DFT results

formula & space group & method & remark & atomic volume [Å³/atom] & experiment \\
\hline
trigonal SrLaAg2Ga2 & P-3m1, No. 164 & r2SCAN+SOC & - & 25.2 & - \\
monoclinic NaAgF2 & C2/m, No. 12 & AM05 & - & 15.7 & - \\
trigonal HgMg3S2Te2 & P3m1, No. 156 & HSEsol & - & 27.7 & - \\
cubic MgCuNiAl & F-43m, No. 216 & HISS & - & 13.3 & - \\
cubic Ba2IrZnO6 & Fm-3m, No. 225 & HSE & not the ground state & 13.2 & - \\
VTaCN & P31m & LAK & - & 11.0 & - \\
Ba3Ga2O6 & I4/mmm & DFT-LDA & - & 14.7 & - \\
MnP-type RhAs & - & optB88-vdW & - & 16.4 & volume = 15.09 Å³/atom (diffraction) \\